DFT results

SiSn [Fm-3m]; revPBE; volume: 23 Å³/atom
KMgBiH6 [P3m1]; DFT-r2SCAN; volume: 16 Å³/atom
Ga2Al5P2As5 [R3m]; DFT-PBE; volume: 23 Å³/atom
rock-salt SnSb [Fm-3m], +0.8% biaxial strain in the (001) plane; DFT-PBEsol; volume: 29 Å³/atom; vs experimental value: unstrained SnSb (Fm-3m): volume = 28.79 Å³/atom (diffraction)
HfTaW2Mo2 [Imm2]; PET-MAD-S 1.6 (machine-learned potential); volume: 17 Å³/atom
CaTaNb2O6 [Amm2], (100) in-plane biaxial strain of -1.5%; CHGNet 0.3.0 (machine-learned potential); volume: 12 Å³/atom
Ge9SnSi2 [Cm], +1.5% uniaxial strain along [010]; PET-OMat-S (machine-learned potential); volume: 24 Å³/atom
MgZrTiO5 [Amm2]; rigid-ion Morse (force field); volume: 13 Å³/atom
TiCSi2O8 [P3]; MACE-MPA-0+D3(BJ) (machine-learned potential); volume: 15 Å³/atom
ZrVSiGe [Pmm2], at 7.5 GPa; DFT-PBEsol; volume: 15 Å³/atom
Cu2O [Pn-3m]; DFT-r2SCAN; volume: 13 Å³/atom; vs experimental value: volume = 12.96 Å³/atom (diffraction)
Sr2GaTaO6 [Fm-3m]; DFT-PBE; volume: 13 Å³/atom; vs experimental value: Sr2GaTaO6 (I4/m): volume = 12.27 Å³/atom (298 K, diffraction)